Computed values

MACE-MPA-0+D3(BJ) (machine-learned potential) gives SrPdH6 (R-3m, No. 166) an average volume per atom of 9.9 A^3/atom.
r2SCAN+D3(BJ) predicts that WMo2Se4Te2 (P3m1, No. 156) (uniaxial strain ε = +1.2% along [11-20]) has an average volume per atom of 22.9 A^3/atom.
r²SCAN predicts that IrCoAl2 (P4/mmm) (+2% biaxial strain in the (001) plane) has an average volume per atom of 12.8 A^3/atom.
PET-OMat-S+D3(BJ) (machine-learned potential) predicts that WS2 (P-6m2) (at 2 GPa) has an average volume per atom of 17.4 A^3/atom. As measured, WS2 (R3m) at ambient pressure has a volume of 17.74 Å³/atom (diffraction).
GGA-PBEsol predicts that Sc3TiPd4 (I4/mmm) (+1% biaxial strain in the (001) plane) has an average volume per atom of 17.0 A^3/atom.
r²SCAN gives BaCaTi2O6 (Pmm2, No. 25) (-2.4% isotropic strain within the (100) plane) an average volume per atom of 11.9 A^3/atom.
GGA-PBEsol gives KBiSTe (R3m, No. 160) (R3m ordered phase, 50% dissimilar pairs) an average volume per atom of 30.7 A^3/atom.
r²SCAN predicts that LaPtPd2Ga2 (Cmmm) has an average volume per atom of 18.3 A^3/atom.
PET-OMAD-S (machine-learned potential) predicts that GeSi4C2 (R3m, No. 160) (+1.5% isotropic strain within the (0001) plane) has an average volume per atom of 14.6 A^3/atom.
MACE-MPA-0 (machine-learned potential) gives Ti2FeIr2CuGa2 (P-4m2) (-1% biaxial strain in the (001) plane) an average volume per atom of 13.7 A^3/atom.
GGA-PBEsol predicts that Ti3Ge (Pm-3n) has an average volume per atom of 15.5 A^3/atom.
HSE gives Ni3CuInBi (P-6m2) an average volume per atom of 14.8 A^3/atom.